With r2SCAN, we obtain for neutral V_{Ir} in AlIr3La2 (R-3m, No. 166) (Ir-rich limit) a defect formation enthalpy ΔH_f of 2.04 eV.

With r2SCAN, we obtain for In2Cd2O5 (Ima2, No. 46) a formation enthalpy of -1.48 eV/atom.

With HSE06, we obtain for BiAgO2 (P2_1/m, No. 11) a theoretical smallest direct gap of 2.95 eV.

Experimentally, Ag2Se (P212121) has a formation enthalpy of -38 kJ/mol (298 K). With r²SCAN+rVV10, we obtain for disilver selenide (Pnma, No. 62) a formation enthalpy of -0.11 eV/atom.

In experiments on HfO2 (P21/c), the highest zone-centre phonon is 774 cm⁻¹ (monoclinic, highest Raman-active mode, Raman spectroscopy). Calculations on monoclinic hafnium dioxide with HSE06 (remark: without LO-TO splitting) yield a top zone-centre optical mode of 774 cm-1.

Calculations on thallous tetrafluoroborate (Pnma, No. 62) with r²SCAN+rVV10 yield a magnetic moment per atom of 0.00 Bohr magnetons per atom.

With PBEsol, we obtain for Zr6ON (R32, No. 155) a theoretical E_gap of 0.00 eV.

Calculations on PbBa2Sb2O8 (R-3m, No. 166) with r2SCAN yield a magnetic moment per atom of 0.00 Bohr magnetons per atom.

Calculations on a (1 1 0)-oriented surface of bismuth tungsten oxide (C2/m, No. 12) with r²SCAN+rVV10 (remark: about 0.4 eV more on a face of like energy; the crystal distorts in a learned potential) yield an E_vac − E_VBM (semilocal DFT) of 6.19 eV and an electron affinity E_ea calculated with a semilocal XC functional of 3.84 eV.

Calculations on GeSb4Te6S (P-3m1, No. 164) with HSE06+D3 yield a theoretical E_gap of 0.18 eV.

With r2SCAN, we obtain for a (1 0 0)-oriented surface of In3Ag4Li2 (C2/m, No. 12) (remark: perhaps lowered by a distortion) a surface energy of 0.63 J/m^2.

When MoSeS (P3m1) is measured, the optical gap is 1.78 eV (film, 1 layer, 0 K, photoluminescence of the neutral exciton). Calculations on molybdenum sulfoselenide (Pnma, No. 62) with r²SCAN+D4 yield a theoretical E_gap of 1.06 eV.